First-principles data

## Ti5TaO10 (space group Amm2)
MACE-MPA-0 (machine-learned potential) results
remark: without LO-TO splitting
highest-frequency Γ mode without LO–TO splitting: 581 cm⁻¹

## hexagonal tungstic oxide (space group P6/mmm), [1-100] axis strained by +3%, remaining dimensions unchanged
DFT-PBEsol results
electron band mass: 0.25 mₑ
experiment: unstrained WO3 (P21/c): electron mass = 0.9 m_e (298 K, approximate value)

## CaAl2Si2 (space group P-3m1), +3% biaxial strain parallel to (0001)
DFT-PBE results
remark: without LO-TO splitting
highest-frequency Γ mode without LO–TO splitting: 340 cm⁻¹

## W2O3Se3 (space group Cmm2), at 1 GPa
PBE+D3(BJ) results
unit-cell parameter a: 7.084 Å
b: 9.574 Å
c-axis lattice parameter: 5.582 Å
theoretical density: 5.724 g cm⁻³
mean nearest-neighbour distance: 2.037 Å
minimum distance from O to its nearest neighbors: 1.712 Å

## ZnZrCSe (space group P3m1)
HSE06@PBE results
theoretical min. direct gap: 1.272 eV

## K2PO3F (dipotassium monofluorophosphate) (space group Pnma), uniaxial strain ε = +1.2% along [100]
DFT-r2SCAN results
electron band mass: 0.53 mₑ

## MoReS4 (space group P-3m1)
SCAN results
D(E) averaged from about 0.4 eV below to about 0.4 eV above EF: 0.427 states/eV per atom

## wurtzite indium(III) antimonide
PBE+D3 results
average volume per atom: 35.9 Å3/atom
experiment: InSb (F-43m): volume = 33.85 Å³/atom (diffraction)

## MgSnO2 (space group P4/nmm)
DFT-PBE results
theoretical min. direct gap: 1.824 eV

## ZrMoRu2N2 (space group P4mm)
DFT-r2SCAN results
D(E) averaged from about 0.2 eV below to about 0.2 eV above EF: 0.759 states/eV per atom

## cubic barium tin oxide
rigid-ion Morse (force field) results
incompressibility: 154 GPa
experiment: bulk modulus = 178 GPa (cubic perovskite, powder, high-pressure x-ray diffraction)

## AlGaO3 (space group R3c)
DFT-PBE results
average volume per atom: 9.5 Å3/atom

## SrBiO2Cl (space group Cmcm)
DFT-HSE06 results
theoretical min. direct gap: 4.671 eV
experiment: band gap = 3.5 eV (powder)

## Sn2CGe (space group P63mc)
DFT-PBEsol results
average volume per atom: 21.8 Å3/atom

## CdPbS2 (space group P3m1), constrained to the CdHgS2 lattice
DFT-PBE results
mean nearest-neighbour distance: 2.525 Å
mean distance d_avg of the 4 nearest atoms from the Pb site: 2.717 Å

## wurtzite gallium antimonide
DFT-PBEsol results
average volume per atom: 28.5 Å3/atom